## ordered Ge$_{0.25}$Si$_{0.75}$ (P3m1, No. 156), -1% (0001) biaxial strain
TASK results
calculated smallest direct gap: 1.572 eV

## B2 AlNi (Pm-3m)
DFT (PBEsol) results
remark: doubtful: the average over energy may be far from the value at the Fermi level itself, and can even change the other way
density of states within about 0.4 eV of the Fermi level: 0.423 states/eV per atom

## rosiaite-type lead metaantimonate
GLLB-SC results
calculated band gap: 3.40 eV
experiment: optical gap 3.54 eV (taking the edge as indirect, at an unstated temperature, by diffuse reflectance, on a powder)

## ordered Mg$_{0.5}$Zn$_{0.5}$Se (R$\bar{3}$m, No. 166)
DFT (PBEsol) results
bulk modulus: 73 GPa